{"compound": "Cu2PI", "space_group": "P3m1", "method": "PBEsol+D3(BJ)", "mean atomic volume [A^3/atom]": 20}
{"compound": "Al4Se3S", "space_group": "P3m1", "system": "(0001) biaxial strain, ε = -1.5%", "method": "PBEsol+D3", "mean atomic volume [A^3/atom]": 23}
{"compound": "Ta2InSnS4", "space_group": "P-6m2", "method": "PBEsol", "mean atomic volume [A^3/atom]": 20}
{"compound": "HfTiS4", "space_group": "P2/m", "system": "at 2 GPa", "method": "SevenNet-0+D3(BJ) (machine-learned potential)", "mean atomic volume [A^3/atom]": 19}
{"compound": "In2Ga", "space_group": "Fmmm", "system": "ordered Fmmm structure", "method": "SevenNet-0 (machine-learned potential)", "mean atomic volume [A^3/atom]": 25}
{"compound": "TiTa2NbSi8", "space_group": "Pmm2", "method": "PBE", "mean atomic volume [A^3/atom]": 15}
{"compound": "Sn3S2Se", "space_group": "P-3m1", "method": "MACE-MPA-0 (machine-learned potential)", "mean atomic volume [A^3/atom]": 26}
{"compound": "Ge3Hf3N8", "space_group": "P-6", "method": "SevenNet-0 (machine-learned potential)", "mean atomic volume [A^3/atom]": 15}
{"compound": "HfSSe", "space_group": "P2/m", "system": "+0.5% strain applied along the [001] axis", "method": "rev-vdW-DF2", "mean atomic volume [A^3/atom]": 24}
{"compound": "BiAlO3", "space_group": "R3m", "method": "MACE-MPA-0 (machine-learned potential)", "mean atomic volume [A^3/atom]": 12}
{"compound": "CuIn2", "space_group": "Fm-3m", "method": "LDA", "mean atomic volume [A^3/atom]": 20}
{"compound": "cubic potassium tantalum oxide", "method": "RPBE", "mean atomic volume [A^3/atom]": 13, "experiment": "volume = 12.69 Å³/atom (298 K, diffraction)"}
{"compound": "MgZnO2", "space_group": "P3m1", "system": "(0001) biaxial strain, ε = -1.5%", "method": "PBE", "mean atomic volume [A^3/atom]": 12}
{"compound": "Sn3Te2", "space_group": "P21/m", "method": "MACE-MPA-0 (machine-learned potential)", "mean atomic volume [A^3/atom]": 33}
{"compound": "hcp copper", "space_group": "P63/mmc", "method": "LDA", "mean atomic volume [A^3/atom]": 11, "experiment": "Cu (Fm-3m): volume = 11.81 Å³/atom (diffraction)"}
{"compound": "orthorhombic lanthanum scandium oxide", "space_group": "Pnma", "method": "r2SCAN", "mean atomic volume [A^3/atom]": 13, "experiment": "volume = 13.31 Å³/atom (diffraction)"}
{"compound": "MgS", "space_group": "P63mc", "system": "+2% biaxial strain in the (0001) plane", "method": "PBEsol", "mean atomic volume [A^3/atom]": 23, "experiment": "unstrained MgS (Fm-3m): volume = 17.61 Å³/atom (diffraction)"}
{"compound": "Sr2RuSnO6", "space_group": "I4/m", "system": "2.5 GPa", "method": "PBEsol", "mean atomic volume [A^3/atom]": 12}
{"compound": "Hf3NbN4", "space_group": "Pm-3m", "method": "PBEsol", "mean atomic volume [A^3/atom]": 11}
{"compound": "Bi2SSeTe", "space_group": "R3m", "system": "100% unlike-species pairs, R3m ordering", "method": "PBE+D3(BJ)", "mean atomic volume [A^3/atom]": 29}
{"compound": "t-hafnium dioxide", "system": "(001) biaxial strain, ε = +4.5%", "method": "PBE", "mean atomic volume [A^3/atom]": 12, "experiment": "unstrained HfO2 (P21/c): volume = 11.53 Å³/atom (diffraction)"}
{"compound": "SnWTe4", "space_group": "P-6m2", "method": "rev-vdW-DF2", "mean atomic volume [A^3/atom]": 28}
{"compound": "CsCl-type SmCd", "method": "PBEsol", "mean atomic volume [A^3/atom]": 28, "experiment": "volume = 27.44 Å³/atom (diffraction)"}
{"compound": "YAl2N3", "space_group": "P3m1", "method": "MACE-MPA-0 (machine-learned potential)", "mean atomic volume [A^3/atom]": 13}